Computed values

Formula & Space group & System & Method & Remark & Mean atomic volume [Å³ per atom] & measured \\
\hline
PbHfO2S & #25 & - & MACE-MPA-0 (machine-learned potential) & - & 18 & - \\
Cu & - & +2% uniaxial strain along [111] & PW91 & - & 12 & unstrained Cu (Fm-3m): volume 11.50 Å³/atom (diffraction) \\
ScGe2TaO6 & #225 & at 4.5 GPa & DFT-PBE & - & 13 & - \\
In3Pb2 & #12 & - & MACE-MPA-0 (machine-learned potential) & doubtful & 29 & - \\
CdS & #186 & - & MACE-MPA-0 (machine-learned potential) & - & 26 & CdS (F-43m): volume 24.81 Å³/atom (diffraction) \\
InP & - & -0.5% biaxial strain in the (001) plane & DFT-PBE & - & 26 & unstrained InP (F-43m): volume 25.27 Å³/atom (diffraction) \\
L12 Ni3Fe & #221 & +1% uniaxial strain along [001] & EAM (force field) & - & 10 & unstrained Ni3Fe (Pm-3m): volume 11.14 Å³/atom (diffraction) \\
Cd3In2SiO8 & Cm & -2% biaxial strain in the (100) plane & DFT-PBE & - & 13 & - \\
AgLiTa2S6 & #65 & at 3 GPa & DFT-r2SCAN & - & 19 & - \\
Ag2FCl & #123 & - & DFT (LDA) & - & 16 & - \\
InB2AlN4 & P3m1 & - & DFT-PBEsol & - & 9 & - \\
Ni4Cd3Ge3 & #10 & at 15 GPa & PET-OMat-S (machine-learned potential) & - & 14 & - \\
Sn4GeS3Te2 & #160 & -1% biaxial strain in the (0001) plane & DFT-PBE & - & 27 & - \\
TiCo & #187 & - & DFT (LDA) & - & 13 & - \\
SrIn2P2 & #194 & -3% uniaxial strain along [0001] & MACE-MPA-0 (machine-learned potential) & - & 27 & unstrained SrIn2P2 (P63/mmc): volume 25.86 Å³/atom (90 K, diffraction) \\
Y2Mg3Cd5 & #38 & - & DFT-r2SCAN & - & 24 & - \\